Calculated properties

mercuric thiocyanate (space group C2/m) was studied in optB86b-vdW, where its formation energy equals 0.3 eV/atom. In the lab, it shows a formation enthalpy of 200.8 kJ/mol (298.15 K).
CoSO4·H2O (space group C2/c) was studied in r2SCAN+U, where its formation energy equals -1.4 eV/atom. When it is measured, the formation enthalpy is -1199 kJ/mol for CoH2SO5 (298.15 K, compiled experimental value).
Within HSEsol, Zn7SrTl24Cl40 (space group I-4m2) is found to have a formation energy of -1.2 eV/atom.
Zr4MgO4N (space group I4/m) (no spin) was studied in r2SCAN, where its formation energy equals -2.4 eV/atom.
Bi12In3AlO28 (space group C2) (no spin) was studied in r2SCAN, where its formation energy equals -1.4 eV/atom.
Within r2SCAN, Pt2SeS (space group P-4m2) is found to have a formation energy of -0.4 eV/atom.
Within r2SCAN, EuIr4In2Ge4 (space group I-42m) is found to have a formation energy of -0.6 eV/atom.
Within r2SCAN, Zn3CdAu6 (space group P21/m) is found to have a formation energy of -0.2 eV/atom.
TaTiSe (space group P4/nmm) was studied in optB86b-vdW, where its formation energy equals -0.8 eV/atom.
Al2Cu4Y (space group I4/mmm) was studied in r2SCAN, where its formation energy equals -0.4 eV/atom.
Within r2SCAN, CuNbSi2 (space group P4/nmm) is found to have a formation energy of -0.5 eV/atom.
Zn5Pd5La2 (space group Pmmm) was studied in r2SCAN, where its formation energy equals -0.7 eV/atom.
Within r2SCAN, GdB2O5H (space group P21/c) is found to have a formation energy of -2.6 eV/atom.
Nb10C7 (space group C2/m) was studied in LDA, where its formation energy equals -0.6 eV/atom.
InPt (space group P6/mmm) (no spin) was studied in r2SCAN, where its formation energy equals -0.6 eV/atom.
SnLi2Se3 (space group Cc) was studied in HSE06+D3, where its formation energy equals -1.0 eV/atom.
Within r2SCAN+rVV10, Sr2RuN2 (space group I4/mmm) is found to have a formation energy of -0.6 eV/atom.
Zn5SeS4 (space group I-4m2) was studied in HSE06, where its formation energy equals -0.9 eV/atom.
rock salt yttrium monoselenide (no spin) was studied in r2SCAN, where its formation energy equals -2.0 eV/atom.
CdC4N2H14Br4 (space group P21/c) was studied in r2SCAN+D4, where its formation energy equals -0.4 eV/atom.
LaBa3O4 (space group R-3m) was studied in r2SCAN, where its formation energy equals -2.8 eV/atom.
Ga3MgSr2 (space group Cm) was studied in HSE06, where its formation energy equals -0.4 eV/atom.
IrAl2O6 (space group P42/mnm) was studied in r2SCAN, where its formation energy equals -2.1 eV/atom.
Ag2GeSeS2 (space group Imm2) was studied in r2SCAN+rVV10, where its formation energy equals -0.3 eV/atom.
Sr8HgBi5 (space group I-4) was studied in r2SCAN+rVV10, where its formation energy equals -1.0 eV/atom.
BiSrO2Cl (space group Cmcm) was studied in r2SCAN, where its formation energy equals -2.2 eV/atom.
InLuO3 (space group Ibca) was studied in HSE06, where its formation energy equals -2.6 eV/atom.
Fe2Co5Ni5 (space group P4/mmm) was studied in r2SCAN, where its formation energy equals -0.1 eV/atom.
Within r2SCAN, Sn7Fe3 (space group Im-3m) is found to have a formation energy of 0.2 eV/atom.
Within r2SCAN, WMn8Ni9Al18 (space group C2/m) is found to have a formation energy of -0.5 eV/atom.
tungstic oxide (space group P21/c) was studied in r2SCAN+U, where its formation energy equals -2.2 eV/atom. When WO3 (α) is measured, the formation enthalpy is -842.9 kJ/mol, or -2.184 eV/atom (298 K).
Within r2SCAN, Zr15AgO32 (space group P1) is found to have a formation energy of -3.4 eV/atom.